DFT (r2SCAN) run on hexagonal AlO3Tm (P63/mmc, hexagonal) (remark: 4f levels left out) finished: computed least direct gap = 4.79 eV
DFT (r2SCAN) run on tetragonal F6KSb (P42/mcm, tetragonal) finished: magnetic moment = 0.00 μB/atom
a learned potential, on a structure that the potential relaxed and DFT didn't run on hexagonal IrPd2Sc3Sm3 (P-62m, hexagonal) finished: volume by a learned potential, on a structure that it relaxed and DFT didn't = 22.75 Å³ per atom, formation energy by a learned potential, on a structure that it relaxed and DFT didn't = -0.669 eV per atom, energy above rivals by a learned potential, on a structure that it relaxed and DFT didn't = 19 meV per atom
Our DFT code (r2SCAN) run on ZnTe containing 10^15.8 Li atoms/cm³, grown at 700 °C and anion richness 1 (0 = anion-poor, 1 = anion-rich) finished: log10 of the holes per cm³ = 18.75, log10 of the compensating charge per cm³ = 12.16, supersaturation = -1.14 eV
DFT (r2SCAN) run on orthorhombic Ba2O5U (Pnma, orthorhombic) finished: volume = 17.6 Å³/atom
r2SCAN+rVV10 run on tetragonal HgS4SnTl2 (I-42m, tetragonal) finished: formation energy = -0.43 eV/atom
DFT (r2SCAN) run on CsPd5Pb3 (P4/mmm), (001) surface finished: surface energy = 0.26 J/m2
DFT (r2SCAN) run on triclinic Al4HNi5Si6 (P1, triclinic), no spin finished: formation energy = -0.43 eV/atom
the study of adsorption in HSE06 (starting from r2SCAN+rVV10's structures) run on (0 0 1)-oriented monoclinic Br5InSTi surface (P21, monoclinic) finished: adsorption energy of H by HSE06 = -0.62 eV
a hybrid's calculation of manganese's light (HSE06 ΔSCF on r2SCAN+U's structure, scaled to measurement) run on hexagonal CdCsO4P (P63, hexagonal) finished: energy of Mn²⁺'s emission = 2.47 eV
DFT-PBEsol run on Pb in Cu at 300 °C and +1.5 GPa (remark: positive pressure is hydrostatic tension) finished: solute's relaxation volume = 13.5 Å³, attempt frequency = 2.24 THz
DFT (r2SCAN) run on hexagonal CuSbYb (P63/mmc, hexagonal) finished: density = 8.89 g/cm³, energy above competing phases = -24 meV/atom, cohesive energy = 3.60 eV/atom
r2SCAN+rVV10 run on Ba2Th5Si12 (P6/mmm), (0001) surface finished: work function = 3.13 eV
DFT (r2SCAN) run on K2BeO2 (P21/c), (010) surface finished: ionization potential = 3.01 eV
r2SCAN+rVV10 run on Na2SnS2 (Pnma) finished: magnetic moment = 0.00 μB/atom
DFT (r2SCAN) run on KIO3 (P1) finished: volume = 17.7 Å³/atom [measured: volume 17.78 Å³/atom (diffraction)]
r2SCAN+rVV10 run on trigonal CdGaI3 (P-31m, trigonal) finished: computed least direct gap = 1.56 eV
DFT (r2SCAN) run on orthorhombic LiMgO4P (Cmcm, orthorhombic) finished: bulk modulus = 118 GPa
DFT (r2SCAN) run on (0001)-oriented rhombohedral HfLaN2 surface (R-3m, rhombohedral) finished: energy of CH4's fragments side by side in r2SCAN = -0.12 eV
DFT (r2SCAN) run on PrMgGe (P4/nmm) finished: density = 5.46 g/cm³, states at Fermi level = 0.371 per eV per atom
DFT (r2SCAN) run on tetragonal FeGa2 (I4/mmm, tetragonal) finished: magnetic moment = 0.00 μB/atom
DFT (r2SCAN) run on hexagonal In2KPd3 (P6/mmm, hexagonal) finished: volume = 21.3 Å³/atom
DFT (r2SCAN) run on tetragonal AgF6Ta (P42/mcm, tetragonal) finished: formation energy = -2.97 eV/atom
r2SCAN+rVV10 run on rhombohedral As2S6Ti3 (R-3m, rhombohedral) finished: magnetic moment = 0.00 μB/atom
Quantum ESPRESSO (PBE) run on 20 µm of 2H-BAs, doped to 3.7e15 cm⁻³ finished: breakdown voltage = 369 V, peak field at breakdown = 0.723 MV/cm, field at which electrons ionise 10⁴ times per cm = 1.00 MV/cm, electrons' drift velocity at breakdown = 0.919 10⁷ cm/s
r2SCAN+rVV10 run on orthorhombic Cu2PbS4Si (Pmn21, orthorhombic), no spin finished: volume = 20.2 Å³/atom
DFT (r2SCAN) run on L12 CoPt3 finished: magnetic moment = 0.77 μB/atom [measured: saturation moment per atom 0.7 μB]
r2SCAN+rVV10 run on tetragonal ordered NbGe0.5Si0.5Sb (P-4m2, tetragonal) finished: volume = 18.5 Å³/atom
HSE (25% exact exchange in Si, 33% in Ge) defect energies with mass action run on Ge grown at 900 °C and doped with Ga to 10^20.3 cm⁻³ finished: log10 of the holes per cm³ = 20.30, log10 of the solubility per cm³ = 20.72
Our DFT code (r2SCAN) run on 4H-SiC:Al ([Al] = 10^17.5 cm⁻³, growth temperature 1200 °C, anion share 1) finished: log10 of the holes per cm³ = 17.09, log10 of the solubility per cm³ = 19.35, supersaturation = -1.04 eV
DFT (r2SCAN) run on tetragonal CsPb2Pd2 (I4/mmm, tetragonal) finished: magnetic moment = 0.00 μB/atom
DFT (r2SCAN) run on antiperovskite CFe3Sn finished: formation energy = 0.17 eV/atom